revPBE predicts that hexagonal La5Ge3 in P6_3/mcm has a lattice parameter along the a axis of 9.086 Å and a unit cell dimension c of 7.006 Å. As measured, it has a = 8.958, c = 6.795 Å (Mn5Si3 type, x-ray diffraction).
rVV10 predicts that rock-salt YbS in Fm-3m has a lattice parameter along the a axis of 5.601 Å. As measured, it has a = 5.691 Å.
MS2 predicts that PdIn in Pm-3m has a lattice parameter along the a axis of 3.248 Å. Experimentally, it has a = 3.243 Å.
BLYP gives rock-salt RbF a lattice parameter along the a axis of 5.805 Å. Experiment gives it a = 5.63 Å (NaCl structure, x-ray diffraction).
PBE0 gives 1T-TiS2 a lattice parameter along the a axis of 3.412 Å and a unit cell dimension c of 6.548 Å. As measured, it has a = 3.407, c = 5.695 Å (CdI2 type, single crystal, X-ray diffraction).
optB86b-vdW gives monoclinic In2Li2GeS6 in Cc a lattice parameter along the a axis of 12.222 Å, a lattice constant b of 7.087 Å, a unit cell dimension c of 12.194 Å and a β of 110.38 °. Experiment gives it a = 12.165, b = 7.084, c = 12.131 Å (single crystal, 296 K, single-crystal diffraction, on the paper's own axes).
rVV10 gives orthorhombic Ga2Na2GeS6 in Fdd2 a lattice parameter along the a axis of 12.727 Å, a lattice constant b of 22.829 Å and a unit cell dimension c of 7.230 Å. Experiment gives it a = 12.405, b = 22.73, c = 7.274 Å (293 K, diffraction, on the paper's own axes).
optB86b-vdW gives cubic Mo in Im-3m a lattice parameter along the a axis of 3.146 Å. In experiments on it, a = 3.147 Å (bcc, powder, 298 K, filings annealed 1000 C for 3 h).
revPBE predicts that tetragonal Cu3Ba2O4Cl2 in I4/mmm has a lattice parameter along the a axis of 5.585 Å and a unit cell dimension c of 14.832 Å. When it is measured, a = 5.514, c = 13.824 Å (polycrystal, 298 K, XRD Rietveld refinement).
r2SCAN0 predicts that 1T-ZrSe2 has a lattice parameter along the a axis of 3.807 Å and a unit cell dimension c of 6.421 Å. When it is measured, a = 3.79, c = 6.18 Å (CdI2 type).
revPBE+D3 predicts that Ba3NiTa2O9 in P-3m1 has a lattice parameter along the a axis of 5.764 Å and a unit cell dimension c of 7.096 Å. In experiments on it, a = 5.755, c = 7.075 Å (diffraction).
vdW-DF-cx gives α-Cr a lattice parameter along the a axis of 2.826 Å. As measured, Cr (Im-3m) has a = 2.87 Å (bcc, 298 K).
HSE06+D3 predicts that K2SiO3 in P21/c has a lattice parameter along the a axis of 6.199 Å, a lattice constant b of 12.583 Å, a unit cell dimension c of 15.549 Å and a β of 107.48 °.
vdW-DF2 predicts that α-PbAlO4B has a lattice parameter along the a axis of 6.997 Å, a lattice constant b of 5.894 Å and a unit cell dimension c of 8.380 Å. Measurements on PbAlO4B (Pnma) find a = 6.921, b = 5.713, c = 8.021 Å (diffraction, on the paper's own axes).
revPBE gives orthorhombic CuSm2BaO5 in Pnma a lattice parameter along the a axis of 12.527 Å, a lattice constant b of 5.832 Å and a unit cell dimension c of 7.483 Å. As measured, CuSm2BaO5 (Pnma) has a = 12.405, b = 5.744, c = 7.283 Å (diffraction, on the paper's own axes).
AM05 predicts that LaAu2Ge2 in I4/mmm has a lattice parameter along the a axis of 4.413 Å and a unit cell dimension c of 10.444 Å. Measurements on it find a = 4.422, c = 10.45 Å (ThCr2Si2-type tetragonal, 300 K, powder XRD).